MnPd8 (I4/mmm), -1.5% biaxial strain parallel to (110) by DFT-PBEsol => volume 14.3 Å³/atom
Ba2HfO4 (I4/mmm) by rSCAN => volume 16.5 Å³/atom
Mg2HgSe2Te (Cm) by PET-MAD-S 1.6 (machine-learned potential) => volume 29.6 Å³/atom
Sr3Sc2O7 (I4/mmm), +1.5% biaxial strain parallel to (001) by SOGGA => volume 14.5 Å³/atom
Mg2ZrTaN4 (Imma), Imma order with 46% unlike pairs by DFT-PBEsol => volume 10.8 Å³/atom
chalcopyrite CdSnAs2 (I-42d), -1.5% biaxial strain in the (001) plane by AM05 => volume 28.3 Å³/atom
HgSiSe (P21/m) by DFT-PBEsol => volume 22.0 Å³/atom
Au3Ni5 (I-4m2) by DFT-PBEsol => volume 12.9 Å³/atom
ordered HgSe0.125Te0.875 (Pmm2) by Stillinger-Weber (force field) => volume 33.0 Å³/atom
CsPbCO3H (P-6m2), at 3 gigapascals by PET-OMat-S (machine-learned potential) => volume 17.2 Å³/atom
Sr3MgO4 (Pm-3m) by hybrid DFT (HSE06) => volume 15.6 Å³/atom
Rh2AgGe (Fm-3m) by DFT (r2SCAN) => volume 14.5 Å³/atom
Mn6S3SeTe2 (Cm) by DFT-PBEsol => volume 24.4 Å³/atom
KLaTi2O6 (P4/mmm) by DFT-PBEsol => volume 11.8 Å³/atom
NbIr2Al6 (Fmmm) by DFT-PBEsol => volume 14.6 Å³/atom
ilmenite-type LiNbO3 by DFT (r2SCAN) => volume 11.1 Å³/atom; vs experiment: volume = 11.26 Å³/atom (diffraction)
C2H8FN4O4P (Cc), -2.4% uniaxial strain parallel to [001] by PET-OMat-S+D3(BJ) (machine-learned potential) => volume 9.3 Å³/atom; vs experiment: unstrained C2H8FN4O4P (Cc): volume = 9.40 Å³/atom (120 K, diffraction)
L12 FePd3 (Pm-3m), -0.8% uniaxial strain along [110] by HISS (remark: doubtful: the run may have ended in a false, metastable or unconverged electronic or spin state) => volume 14.4 Å³/atom
SiSeS (P2/m) by MACE-MPA-0 (machine-learned potential) => volume 19.9 Å³/atom
Tb3ZrP4 (Cmmm) by hybrid DFT (HSE06) => volume 21.6 Å³/atom
Zr3Ru4Ge4 (Immm) by DFT-PBEsol => volume 16.2 Å³/atom
Ca4Ir4Si3Ge (R3) by DFT-PBEsol => volume 21.1 Å³/atom
Co2Ni2CuRu2 (Pm) by DFT (r2SCAN) => volume 11.9 Å³/atom
Ga2Al2N3P (Cm) by r2SCAN+rVV10 => volume 12.9 Å³/atom
LaPtGa2 (Cmmm), -4.5% biaxial strain in the (010) plane by rMS-RPBEl => volume 20.1 Å³/atom
Mg2NiAl (P63/mmc), +1.5% uniaxial strain parallel to [1-100] by hybrid DFT (HSE06) => volume 16.7 Å³/atom
PbScAuSe3 (P21/m) by PET-OMAD-S (machine-learned potential) (remark: doubtful: it relaxed to a cell whose proportions differ from the given one's by over 8%) => volume 23.4 Å³/atom
Ti2MnAu9 (P4/mmm) by DFT-PBEsol => volume 16.8 Å³/atom
Na2NbBr4I2 (I4/mmm) by SOGGA => volume 31.3 Å³/atom
C3H6N8 (P-1), at 2 GPa by rVV10 => volume 7.9 Å³/atom; vs experiment: C3H6N8 (P-1) at ambient pressure: volume = 8.57 Å³/atom (150 K, diffraction)
CsRbAu6Se4 (Cm) by DFT (r2SCAN) => volume 25.8 Å³/atom
Hf3S4Te2 (P-3m1) by rev-vdW-DF2 => volume 24.5 Å³/atom